First-principles data

AlGaSb2 (No. 160), biaxial ε∥ = +1%, (0001) plane
functional: PET-MAD-S 1.6 (machine-learned potential)
mean atomic volume: 29.7 Å^3/atom

fluorite-type NiSi2
functional: GFN1-xTB (tight binding)
mean atomic volume: 15.0 Å^3/atom
experimental value: volume = 13.17 Å³/atom (diffraction)

Al2N6Sc3Y (No. 5), biaxial ε∥ = -2%, (001) plane
functional: DFT (PBE)
mean atomic volume: 10.8 Å^3/atom

In2Zn (No. 140), +0.8% uniaxial deformation along [001]
functional: PET-MAD-S 1.6 (machine-learned potential)
mean atomic volume: 21.9 Å^3/atom

Pb2ZrSnO6 (Pmm2), -1.5% uniaxial strain along [100]
functional: r2SCAN meta-GGA
mean atomic volume: 14.1 Å^3/atom

CrFe3 (No. 12)
functional: MACE-MPA-0 (machine-learned potential)
mean atomic volume: 11.4 Å^3/atom

fcc Nb
functional: DFT (PBEsol)
mean atomic volume: 18.1 Å^3/atom
experimental value: Nb (Im-3m): volume = 18.07 Å³/atom (diffraction)

CuSe (No. 129), biaxial ε∥ = +0.8%, (001) plane
functional: DFT-LDA
mean atomic volume: 18.1 Å^3/atom
experimental value: unstrained CuSe (P63/mmc): volume = 19.31 Å³/atom (diffraction)

TaAs (P-6m2)
functional: rSCAN
mean atomic volume: 17.3 Å^3/atom

Ge4Ni4Pd3Si (No. 107), biaxial ε∥ = +1%, (001) plane
functional: r2SCAN meta-GGA
mean atomic volume: 13.9 Å^3/atom

AlGa2InS6 (No. 8), -1.5% uniaxial deformation along [010]
functional: DFT (PBEsol)
mean atomic volume: 19.8 Å^3/atom

As2CaPd2 (No. 139)
functional: rSCAN
mean atomic volume: 18.9 Å^3/atom

GdGaO3 (R3c)
functional: DFT (PBEsol)
mean atomic volume: 11.2 Å^3/atom

BFe (No. 62), biaxial ε∥ = +1%, (010) plane
functional: DFT (PBEsol)
mean atomic volume: 7.8 Å^3/atom
experimental value: unstrained BFe (Pnma): volume = 8.23 Å³/atom (300 K, diffraction)

Al4BInN6 (No. 156)
functional: DFT (PBEsol)
mean atomic volume: 10.5 Å^3/atom

Ca2O6SnTi (No. 123)
functional: r2SCAN meta-GGA
mean atomic volume: 12.3 Å^3/atom

GaK3Se3 (No. 14)
functional: PET-OMat-S (machine-learned potential)
mean atomic volume: 32.9 Å^3/atom

Si4Ge3C (P-43m), +1.5% biaxial strain in the (001) plane
functional: r2SCAN meta-GGA
mean atomic volume: 18.4 Å^3/atom

CaRuO2S (P4/mmm)
functional: DFT (PBE)
mean atomic volume: 15.1 Å^3/atom

Ga3AlSb3As (R3m)
functional: DFT (PBE)
mean atomic volume: 28.8 Å^3/atom

AsFe4 (No. 221)
functional: r2SCAN meta-GGA
mean atomic volume: 16.6 Å^3/atom

HfIrO8Ru2 (No. 12), +2.4% uniaxial deformation along [100]
functional: DFT (PBE)
mean atomic volume: 11.4 Å^3/atom

CuPt-ordered AlInP2 (No. 160)
functional: DFT (PBE)
mean atomic volume: 23.5 Å^3/atom

GeS5Se5Sn4 (No. 156)
functional: PBE+D3(BJ)
mean atomic volume: 23.3 Å^3/atom

AsPb (No. 187)
functional: DFT-LDA
mean atomic volume: 23.5 Å^3/atom

CoFeNi (No. 38)
functional: EAM (force field)
mean atomic volume: 11.2 Å^3/atom

LaNaO6Sn2 (No. 38)
functional: DFT (PBEsol)
mean atomic volume: 13.2 Å^3/atom

HgMgTe10 (No. 12)
functional: SevenNet-l3i5 (machine-learned potential)
mean atomic volume: 34.9 Å^3/atom

Ag2CuSn (Pmm2)
functional: MACE-MPA-0 (machine-learned potential)
mean atomic volume: 17.9 Å^3/atom

AsIn3Sb2 (No. 119), biaxial ε∥ = -0.75%, (100) plane
functional: DFT (PBEsol)
mean atomic volume: 32.2 Å^3/atom

CoPt3Si4 (Pm), +0.5% biaxial strain in the (001) plane
functional: PET-OMat-S (machine-learned potential)
mean atomic volume: 14.5 Å^3/atom

GeN2Zr (No. 123)
functional: MACE-MPA-0 (machine-learned potential)
mean atomic volume: 12.3 Å^3/atom